Formula & Symmetry & Theory & Remark & Result & experimental value \\
\hline
Fe$_4$O$_5$ & Cmcm, orthorhombic & B3LYP & - & calculated band gap 0.0 eV & - \\
chalcopyrite zinc germanium phosphide & - & optB88-vdW & - & unit cell dimension a 5.497 Å; lattice constant c 10.835 Å & a = 5.46, c = 10.76 Å (chalcopyrite) \\
olivine cobalt orthosilicate & - & hybrid DFT (HSE06) & - & calculated band gap 4.1 eV & - \\
orthorhombic yttrium orthoferrite & - & DFT (LDA) & - & net magnetization 0.2 Bohr magnetons per atom & - \\
rutile iridium oxide & - & r²SCANh & - & formation energy from the elements -0.9 eV per atom & formation enthalpy -241.5 kJ/mol (298 K) \\
sodium bromate & P2$_1$3, cubic & MS2 & - & polycrystalline shear modulus G 17.5 GPa; tensile modulus (isotropic) 44.0 GPa; polycrystalline Poisson's ratio ν 0.256; single-crystal elastic constant C11 56.4 GPa; single-crystal elastic constant C12 16.9 GPa; single-crystal elastic constant C13 16.9 GPa & shear modulus 16.69 GPa (cubic, single crystal, 300 K, Hill average of single-crystal constants, adiabatic, ultrasonic pulse), Poisson's ratio 0.265 (cubic, single crystal, 298 K, Hill average of single-crystal constants, adiabatic, ultrasonic pulse), C11 57.32 GPa (single crystal, 298 K), C12 19.1 GPa (cubic, single crystal, 298 K) \\
CoS2 & Pa-3 & revPBE+D3 & - & single-crystal elastic constant C33 264 GPa; single-crystal elastic constant C44 85.2 GPa; single-crystal elastic constant C66 85.2 GPa & - \\
rutile-type magnesium hydride & - & PET-OMATPES (a learned potential that was trained on r²SCAN), at its own relaxed structure and not DFT's & - & formation energy from the elements -0.3 eV per atom & formation enthalpy -74 kJ/mol (298 K) \\
orthorhombic IrV & - & vdW-DF3-opt2 & - & V/N 14 Å³/atom & volume 13.67 Å³/atom (diffraction) \\
Heusler Mn2VGa & Fm-3m & DFT (r2SCAN) & - & V/N 14 Å³/atom & volume 14.15 Å³/atom (diffraction) \\
molybdenum tribromide & Pmmn, orthorhombic & PET-OMATPES (a learned potential that was trained on r²SCAN), at its own relaxed structure and not DFT's & in space group P6_3/mcm & formation energy from the elements -0.8 eV per atom & MoBr3 (phase not stated): formation enthalpy -284 kJ/mol (298 K) \\
perovskite potassium copper fluoride & I4/mcm, tetragonal & DFT (r2SCAN) & - & V/N 13 Å³/atom & volume 13.48 Å³/atom (diffraction) \\